Simulation summary

DFT (LDA) predicts that Fe3PtNi2 (P3m1, no. 156) has a volume of 11.5 Å³ per atom.
Stillinger-Weber (force field) gives 4H-ZnS (P63mc) (-1% uniaxial strain along [1-100]) a volume of 19.7 Å³ per atom. Measurements on unstrained ZnS (4-layer polytype, P63mc) find a volume of 19.81 Å³/atom (diffraction).
DFT-r2SCAN predicts that manganese hexafluorozirconate (R-3, no. 148) has a shear modulus (Hill average) of 18.10 GPa, a Young's modulus (Hill average) of 35.60 GPa, an elastic constant C11 of 31.68 GPa, an elastic constant C12 of -15.07 GPa, an elastic constant C13 of 13.26 GPa and an elastic constant C33 of 52.28 GPa.
DFT-HSE06 gives VCrPt6 (P4/mmm, no. 123) (+0.75% biaxial strain in the (001) plane) a volume of 15.0 Å³ per atom.
DFT-r2SCAN predicts that Ca2NbN3 (C2/c, no. 15) (-1% biaxial strain in the (010) plane) has an energy relative to the unstrained cell of 1.875 meV/atom and a mean in-plane stress, positive in tension of -1.691 GPa.
DFT-PBEsol gives TaMn2In (P4/mmm) (no spin) a lattice constant a of 3.096 Å, a lattice constant c of 6.053 Å, a density of 11.61 g/cm³ and a mean distance to the nearest neighbour of 2.625 Å.
MS0 gives ZrCo6P4 (P-6m2) (-1.2% biaxial strain in the (10-10) plane) a density of states within about 0.4 eV of the Fermi level of 0.638 states/eV per atom.
PET-MAD-S 1.6 (machine-learned potential) gives Cs2NiTeO6 (P-3m1, no. 164) (at 12 GPa) a volume of 14.8 Å³ per atom.
DFT-PBEsol gives AgZn2InSe4 (Pm) a calculated band gap of 0.00 eV.
r²SCAN0 predicts that ordered Ge0.75Si0.25 (Pmma, no. 51) has a calculated band gap of 1.58 eV.
HSEsol gives In4AlP4Sb (Imm2, no. 44) a calculated smallest direct gap of 0.893 eV.
DFT-HSE06 predicts that Ag8Ni (I4/mmm, no. 139) (-1.5% biaxial strain in the (001) plane) has a calculated band gap of 0.00 eV.